Computed values

- Cs2CuAuCl6 (I4/mmm): HSE V/N 31 Å³/atom
- Sb2OS2 (C2/m): GGA-PBEsol V/N 21 Å³/atom [experiment: Sb2OS2 (P-1): volume 22.01 Å³/atom (diffraction)]
- CaRuO3 (Cmcm): r²SCAN V/N 11 Å³/atom [experiment: CaRuO3 (Pnma): volume 11.29 Å³/atom (diffraction)]
- V3Cr6Mo3Ge4 (P1): r²SCAN V/N 13 Å³/atom